Au3Sn4 (space group R-3m) / DFT-PBEsol / cell volume per atom: 23 Å³/atom
MoMnF5 (space group C2/c) / DFT-r2SCAN / cell volume per atom: 14 Å³/atom
phosphoric acid (space group Cm) / SevenNet-0+D3(BJ) (machine-learned potential) / cell volume per atom: 9 Å³/atom; vs observed: H3PO4 (P212121): volume 8.37 Å³/atom (295 K, diffraction)
Au2CuSn (space group Fm-3m) / DFT-PBEsol / cell volume per atom: 17 Å³/atom
strontium zirconium oxide (space group R3c) / DFT-r2SCAN (remark: doubtful) / cell volume per atom: 14 Å³/atom; vs observed: SrZrO3 (Pnma): volume 13.79 Å³/atom (diffraction)
ordered Co2AlSi1.5Ge0.5 (space group Cm), under 5 GPa pressure / PET-OMat-S (machine-learned potential) / cell volume per atom: 12 Å³/atom
PtZrSnSe6 (space group P-31c) / rev-vdW-DF2 / cell volume per atom: 25 Å³/atom
AuBiAs (space group P213) / DFT-HSE06 / cell volume per atom: 24 Å³/atom
Sn3NbN (space group Pm-3m) / WC / cell volume per atom: 19 Å³/atom
Ni4PtAl3 (space group P4/mmm) / PET-OMat-S (machine-learned potential) / cell volume per atom: 12 Å³/atom
TaCo2Al (space group Fm-3m), +1% biaxial strain in the (001) plane / DFT-PBEsol / cell volume per atom: 13 Å³/atom
ordered Zn0.4Mg0.6S0.8Se0.2 (space group R3m) / DFT-r2SCAN / cell volume per atom: 22 Å³/atom
UCo2 (space group Fd-3m) / optB86b-vdW / cell volume per atom: 13 Å³/atom; vs observed: volume 14.16 Å³/atom (diffraction)
MgCd2Sn2Se5 (space group R-3m), R-3m order with 40% unlike pairs / PET-OMAD-S (machine-learned potential) / cell volume per atom: 23 Å³/atom
AgSbS16F6 (space group C2/c) / r2SCAN+D3(BJ)-ATM / cell volume per atom: 22 Å³/atom; vs observed: volume 21.92 Å³/atom (diffraction)
Ca2AgHgAs2 (space group P-6m2) / DFT-r2SCAN / cell volume per atom: 23 Å³/atom
C16H11ClO (space group P1) / r2SCAN+rVV10+SOC / cell volume per atom: 10 Å³/atom; vs observed: volume 10.22 Å³/atom (100 K, diffraction)
CoNiAl2 (space group Pmma), (010) biaxial strain, ε = +1% / EAM (force field) / cell volume per atom: 11 Å³/atom
LaZn3Al (space group I4mm), +0.8% [110] uniaxial strain / PET-OMat-S (machine-learned potential) / cell volume per atom: 20 Å³/atom
anti-ReO3-type sodium nitride / CHGNet 0.3.0 (machine-learned potential) / cell volume per atom: 26 Å³/atom; vs observed: volume 26.37 Å³/atom (293 K, diffraction)
Ti3Al (space group P63/mmc), +1.2% biaxial strain in the (10-10) plane / r2SCAN+D3(BJ)-ATM / cell volume per atom: 17 Å³/atom; vs observed: unstrained Ti3Al (P63/mmc): volume 16.72 Å³/atom (300 K, diffraction)
Sr3SnS (space group Pm-3m) / DFT-r2SCAN / cell volume per atom: 36 Å³/atom
C2H7N3O2 (space group P-1) / HSE06+D3 / cell volume per atom: 8 Å³/atom; vs observed: volume 7.98 Å³/atom (293 K, diffraction)
Zr6NiBi2 (space group P-62m) / r2SCAN+rVV10 / cell volume per atom: 22 Å³/atom